DFT results

When Sr2NbTiO6 (P4/mmm) (+4.5% biaxial strain in the (100) plane, other dimensions held) is calculated with rev-vdW-DF2, the density of electronic states g(E) within roughly 0.2 eV on either side of the Fermi level is 0.230 states/eV per atom, the strain energy is 61.05 meV atom⁻¹ and the half-trace of the in-plane stress tensor (compression negative) is 15.00 GPa.
When orthorhombic CsZnCrF6 (Imma) is calculated with PBE+U, the mean atomic volume is 16.4 Å^3/atom.
We ran CHGNet 0.3.0+D3(BJ) (machine-learned potential) on K2NiF4-type barium orthostannate (remark: without LO-TO splitting) and found that its highest-frequency Γ mode without LO–TO splitting is 534 1/cm.
We ran LAK on monoclinic Pb3GeSn2 (Cm) and found that its density of electronic states g(E) within roughly 0.2 eV on either side of the Fermi level is 0.200 states/eV per atom.
We ran DFT-LDA on a sheet of InSbSeTe2 (in-plane ε_xx = ε_yy = +0.5%) (remark: doubtful) and found that its electron affinity χ is 5.11 eV.
When trigonal PtPdSn2 (P-3m1) is calculated with optB86b-vdW, the enthalpy of formation is -0.57 eV atom⁻¹.
We ran GGA-PBE on tetragonal Mn2PdZn (P4/mmm) (ε_biax = +1% in the (001) plane, all other strains zero) and found that its density of electronic states g(E) within roughly 0.4 eV on either side of the Fermi level is 0.798 states/eV per atom, its maximum spin magnetic moment on a single atom is 3.706 Bohr magnetons, its strain energy is 1.716 meV atom⁻¹ and its half-trace of the in-plane stress tensor (compression negative) is 1.946 GPa.
We ran GW (G0W0 from PBEsol) on SnSi2O6 (C2) and found that its theoretical band-gap energy is 6.10 eV.
We ran GGA-PBE on Bi2RuFeO6 (R3) and found that its magnetic moment is 0.39 μB/atom.
When orthorhombic BaCaAu2Si2 (Pmm2) (uniaxial [001] strain of -4.5%) is calculated with GGA-PBEsol, the mean atomic volume is 24.0 Å^3/atom.
When hexagonal LaRu3Si2 (P6/mmm) is calculated with r²SCAN, the enthalpy of formation is -0.67 eV atom⁻¹.
When a sheet of tin diselenide is calculated with DFT-LDA, the conduction-band effective mass is 0.31 m_e.
When GaBP2 (R3m) is calculated with GGA-PBE, the enthalpy of formation is -0.15 eV atom⁻¹.
When CdSbSnBr (Pmmn) is calculated with RPBE, the theoretical band-gap energy is 0.00 eV.
We ran rev-vdW-DF2 on beta-tin monosulfide (Cmcm) (uniaxial [001] strain of +1.6%) (remark: without LO-TO splitting) and found that its highest-frequency Γ mode without LO–TO splitting is 234 1/cm.
When hP12-tungsten diboride (P6_3/mmc) is calculated with PET-MAD-S 1.6 (machine-learned potential), the mean atomic volume is 9.1 Å^3/atom. Experiment gives it a volume of 8.91 Å³/atom (diffraction).